Dy$_{2}$RePt$_{3}$Si$_{4}$ [P-4m2, tetragonal]
functional: HSE06 hybrid DFT
density of states within about 0.2 eV of the Fermi level: 0.266 states/eV per atom
spin polarisation near the Fermi level: -1.28 %
largest spin moment on one atom: 5.051 μB

Rb$_{2}$LiBiF$_{6}$ [Fm-3m, cubic]
functional: DFT (PBEsol)
calculated smallest direct gap: 5.239 eV

Ge$_{5}$Si$_{4}$C [Imm2, orthorhombic], at 10 GPa
functional: r2SCAN meta-GGA
volume: 18 Å³/atom

Li4Ta3NbO12 [Im-3m]
functional: SevenNet-0 (machine-learned potential)
volume: 13 Å³/atom

C$_{2}$H$_{6}$Zn [P2$_{1}$/c, monoclinic], at 4 GPa
functional: HSE06+D3
volume: 8 Å³/atom

C$_{4}$H$_{8}$N$_{3}$O$_{4}$As [P1, triclinic]
functional: r2SCAN+D3(BJ)
remark: doubtful
mean electron effective mass: 4.89 m_e

Sc$_{2}$Ge$_{2}$O$_{5}$ [P-3m1, trigonal]
functional: r2SCAN+rVV10
remark: doubtful
hole mass (harmonic mean over directions): 1.060 m_e

Sc$_{8}$Cd$_{3}$Ag [C2/m, monoclinic], +2.25% shear strain between [010] and [100]
functional: r2SCAN meta-GGA
mean distance to the nearest neighbour: 3.051 Å
shortest distance from Sc to its first shell of neighbours: 3.034 Å
longest distance from Sc to its first shell of neighbours: 3.342 Å

NbPd2 [Immm], at 9 GPa
functional: SevenNet-l3i5 (machine-learned potential)
volume: 15 Å³/atom

Au$_{3}$Ni$_{4}$In$_{2}$ [C2/m, monoclinic], +2% biaxial strain in the (001) plane
functional: r2SCAN meta-GGA
density of states within about 0.2 eV of the Fermi level: 0.581 states/eV per atom
energy relative to the unstrained cell: 8.166 meV/atom
mean in-plane stress, positive in tension: 4.181 GPa

C$_{4}$H$_{20}$B$_{4}$Cl$_{2}$N$_{2}$O$_{6}$ [P-1, triclinic], at 3 GPa
functional: rVV10
bulk modulus: 34 GPa

VPt2SSe5 [P3m1]
functional: HSE12
calculated band gap: 0.0 eV

W$_{6}$CoPtNi$_{4}$ [Amm2, orthorhombic], -1.5% biaxial strain in the (100) plane
functional: HSE06 hybrid DFT
density of states within about 0.4 eV of the Fermi level: 0.508 states/eV per atom
energy relative to the unstrained cell: 12.38 meV/atom
mean in-plane stress, positive in tension: -10.18 GPa

Mg$_{4}$Zn$_{2}$Se$_{5}$Te [P3m1, trigonal]
functional: DFT (PBEsol)
volume: 26 Å³/atom

Ga$_{4}$GeSb$_{2}$Te [Fmm2, orthorhombic], Fmm2 order
functional: SevenNet-0+D3(BJ) (machine-learned potential)
volume: 28 Å³/atom

In5Ga3P8 [C2/m]
functional: HISS
remark: doubtful
density of states within about 0.4 eV of the Fermi level: 0.358 states/eV per atom

Ga$_{2}$Te$_{5}$ [I4/m, tetragonal]
functional: RS-DDH
calculated band gap: 1.4 eV
experimental value: Ga2Te5 (I4/m): smallest direct gap = 1.36 eV (film, optical absorption corrected for scattering)

Ir$_{2}$AgRu$_{4}$ [Imm2, orthorhombic], at 4 GPa
functional: vdW-DF3-opt2
density of states within about 0.2 eV of the Fermi level: 0.983 states/eV per atom

BaLaBS$_{4}$ [C2/m, monoclinic]
functional: r2SCAN meta-GGA
calculated smallest direct gap: 2.455 eV

Zn2Pb3SnS6 [P3m1]
functional: PET-OMAD-S (machine-learned potential)
volume: 22 Å³/atom

ZrSn2 [P6422]
functional: HSE06 hybrid DFT
density of states within about 0.2 eV of the Fermi level: 0.338 states/eV per atom

RuAl2 [Fddd], +1.2% uniaxial strain along [010]
functional: PBEsol+DMFT
largest lasting moment of a d shell in the paramagnet: 0.065 μB
largest instantaneous moment of a d shell: 1.404 μB

CdAl4Sb4Se [R3m], -1.2% uniaxial strain along [11-20]
functional: DFT (PBEsol)
volume: 29 Å³/atom

C$_{8}$H$_{14}$O$_{4}$ [P1, triclinic], -0.5% biaxial strain in the (010) plane
functional: rVV10
remark: doubtful: the cell may not be fully relaxed
mean electron effective mass: 6.47 m_e